[PET-OMAD-S (machine-learned potential)] Mg6S5Se in R3m: enthalpy of formation = -1.38 eV atom⁻¹
[DFT-HSE06] Bi4CsTe6 in C2/m, +1% biaxial strain parallel to (100): a = 52.15 angstrom, b-axis length = 4.452 angstrom, cell length c = 14.83 angstrom, mass per unit volume = 6.822 g/cc, mean nearest-neighbor separation = 3.112 angstrom, min. Bi–1NN distance = 2.961 angstrom [experiment: Bi4CsTe6 (C2/m): a = 51.92, b = 4.402, c = 14.512 Å (single crystal, 293 K, single-crystal X-ray diffraction, on the paper's own axes); unstrained Bi4CsTe6 (C2/m): density 7.088 g/cm³ (single crystal, 293 K, X-ray density, single-crystal X-ray diffraction)]